Within r2SCAN meta-GGA, Zn3Ga2Se6 [R3] (-1% uniaxial strain along [0001]) is found to have a calculated lowest direct band-gap energy E_dir of 1.722 eV.

Sr₂Zn₂GeSn [P6̄m2, hexagonal] was studied in PET-OMat-S (machine-learned potential), where its E_form equals -0.51 eV atom⁻¹.

Ag3AuS2 [R-3m] was studied in DFT (PBEsol), where its ρ equals 6.586 g cm⁻³, its nearest-neighbor distance averaged over all atoms equals 2.292 Å, its cell length a equals 7.828 Å, its cell parameter along the c axis equals 8.333 Å and its average of the 2 shortest interatomic distances from the Au site equals 2.267 Å. Experimentally, Ag3AuS2 (uytenbogaardtite, R-3c) has a density of 8.3 g/cm³.

Within AM05, NaO [P6₃/mmc, hexagonal] (remark: without LO-TO splitting) is found to have a highest phonon wavenumber at q = 0 (without LO–TO splitting) of 796 1/cm. As measured, NaO (P-62m) has a highest zone-centre phonon of 794 cm⁻¹ (powder, Raman).

Within mBEEF, Cs₄Sr₄P₂BiAs [I4mm, tetragonal] is found to have an E_form of -0.86 eV atom⁻¹.

C₂H₃AuClN [P2₁/m, monoclinic] was studied in PET-OMAD-S (machine-learned potential) (remark: doubtful: it includes the strain energy of another functional's geometry), where its E_form equals -0.05 eV atom⁻¹.

BiSBr [P2₁/m, monoclinic] (+1.6% biaxial strain in the (100) plane, other dimensions held) was studied in DD-r2SCANH, where its calculated lowest direct band-gap energy E_dir equals 3.016 eV. When BiSBr (Pnma) is measured, the smallest direct gap is 2.25 eV (nanostructure, optical absorption).

Y2SSeH2 [P-3m1] was studied in G0W0+BSE, where its RI at 589 nm (incl. excitons) equals 2.858.

Li₅HF₄ [R3̄m, rhombohedral] (+1% biaxial strain in the (0001) plane) was studied in r2SCAN meta-GGA, where its static dielectric constant ε0 equals 9.6.

CaMg₂ZnBi₂N₆ [P1, triclinic] was studied in r2SCANh+SOC, where its average volume per atom equals 15.0 A^3/atom.

BaScHg₂Al₂ [P3̄m1, trigonal] was studied in r2SCAN meta-GGA (remark: without LO-TO splitting), where its highest phonon wavenumber at q = 0 (without LO–TO splitting) equals 273 1/cm.

SrAl2S4 [I422] (on the lattice of BaAl2S4) was studied in SG4 (remark: without LO-TO splitting), where its highest phonon wavenumber at q = 0 (without LO–TO splitting) equals 500 1/cm.